formula, symmetry, system, method, remark, result, experimental value
hexagonal Ir1 P1 W1, No. 189, NM calculation, r²SCAN, -, mean atomic volume 14.0 Å^3/atom, -
orthorhombic Li1 N3 Sn2, No. 36, -, r²SCAN, -, E_f -0.13 eV/atom, -
tetragonal Se3 Sn1 Tl4, No. 140, -, r²SCAN+rVV10, -, net magnetization 0.00 μB/atom, -
cubic K2 Nb1 O6 Ru1, No. 225, -, r²SCAN, -, volume magnetization μ0M 0.00 T; energy of the lowest non-ferromagnetic order relative to the ferromagnetic state -163.4 meV per magnetic atom, -
orthorhombic Co6 Li11 O18, No. 43, -, r²SCAN+U, the magnetic order is undecided, net magnetization 0.09 μB/atom, -
monoclinic I6 Nb2 Se1, No. 9, -, HSE, -, theoretical energy gap 1.14 eV, -
Ba3TiRe2O9, Amm2, -, r²SCAN+U, -, max. atomic moment 1.15 μ_B; volume magnetization μ0M 0.00 T; energy of the lowest non-ferromagnetic order relative to the ferromagnetic state -391 meV per magnetic atom, -
monoclinic K2 O5 Sr1 W1, No. 5, -, r²SCAN, -, mass density 4.40 g/cm^3; signed distance to the hull of all other phases (positive above) 115 meV per atom; cohesive energy 5.25 eV/atom, -
Ba2(BO3)(NO3), Pmmn, compare: mixture, LDA against the same mixture, -, E(compound) − E(competing-phase mixture) in DFT-LDA 35 meV per atom, -
monoclinic Bi1 Rb1 S6 Th2, No. 12, -, HSE06+D3, -, net magnetization 0.00 μB/atom, -
rhombohedral Li4 N2 Zn1, No. 166, -, HSE, -, theoretical energy gap 2.12 eV, -
rhombohedral Pb1 Sr1 Te2, No. 166, -, r²SCAN, -, theoretical smallest valence-to-conduction band separation at the same k-point 1.97 eV, -
CoV2O6, C2/c, -, r²SCAN+U, -, max. atomic moment 2.59 μ_B; volume magnetization μ0M 0.00 T; energy of the lowest non-ferromagnetic order relative to the ferromagnetic state -2.5 meV per magnetic atom, "CoV2O6 (C2/m): ordered moment 4.77 μB (for Co, including a large orbital part, at 4 K, by neutron diffraction, on a powder); CoV2O6 (P-1): saturation moment per atom 0.3222 μB (powder, in a saturating field, 2 K, magnetisation isotherm)"
orthorhombic B2 Ni2 Ti1 W1, No. 31, -, r²SCAN, -, net magnetization 0.00 μB/atom, -
hexagonal Ge1 Sn3 Zr5, No. 193, -, GGA-PBE, -, mass density 7.55 g/cm^3; signed distance to the hull of all other phases (positive above) -54 meV per atom; cohesive energy 5.63 eV/atom; density of states at the Fermi level 0.55 per eV per atom, -
tetragonal Pb2 Sm1 Tl1, No. 123, -, the free ion's multiplets, -, free-ion μ_eff of the f ion at 300 K 1.6 μ_B, -
tetragonal Br6 Cs2 Cu1 Fe1, No. 139, -, HSE, -, HSE06 band gap 1.38 eV, -
tetragonal Cs2 Li4 Te3, No. 139, -, HSE, -, theoretical smallest valence-to-conduction band separation at the same k-point 3.08 eV, -
perite PbBiO2Cl, -, -, HSE, -, theoretical smallest valence-to-conduction band separation at the same k-point 3.17 eV; mass density 8.08 g/cm^3; signed distance to the hull of all other phases (positive above) -51 meV per atom, "optical gap 2.45 eV (at an unstated temperature, by diffuse reflectance, on a powder), density 8.16 g/cm³ (perite)"
fergusonite yttrium orthoniobate, No. 15, -, GGA-PBEsol, -, mass density 5.63 g/cm^3, density 5.52 g/cm³
monoclinic Al1 B1 O5 Ti1, No. 4, -, r²SCAN, -, E_f -3.02 eV/atom, -
Y(IO3)2Cl, R-3m, -, r²SCANh, -, net magnetization 0.00 μB/atom, -
rhombohedral Mg1 N2 Zr1, No. 166, -, HSE, -, theoretical smallest valence-to-conduction band separation at the same k-point 3.17 eV, -
rhombohedral Li2 O6 Tc1 W1, No. 146, -, r²SCAN, -, max. atomic moment 1.55 μ_B; volume magnetization μ0M 0.00 T; energy of the lowest non-ferromagnetic order relative to the ferromagnetic state -67 meV per magnetic atom, -
orthorhombic lead bromoiodide (PbIBr), No. 62, -, HSEsol, -, theoretical energy gap 3.19 eV, -
hexagonal B2 Cr2 Si1, No. 194, NM calculation, r²SCAN, -, mean atomic volume 9.6 Å^3/atom, -
KNa2Tl, Fm-3m, -, r²SCAN, -, net magnetization 0.00 μB/atom, -
KClO4, P41212, -, DD-r²SCANH, -, offset of the lowest direct gap above the band gap computed with DD-r²SCANH 0.00 eV, -
tetragonal Fe1 Mn1 Si1 V1, No. 129, -, GGA-PBE, -, net magnetization 0.00 μB/atom, -
orthorhombic Nb1 S2 V1, No. 58, -, r²SCAN, -, E_f -1.07 eV/atom, -
orthorhombic MnF2·H2O, No. 38, -, r²SCAN+U, -, net magnetization 0.00 μB/atom, -
orthorhombic Au1 Bi1 Te2, No. 62, -, r²SCAN+rVV10, -, mean atomic volume 32.1 Å^3/atom, -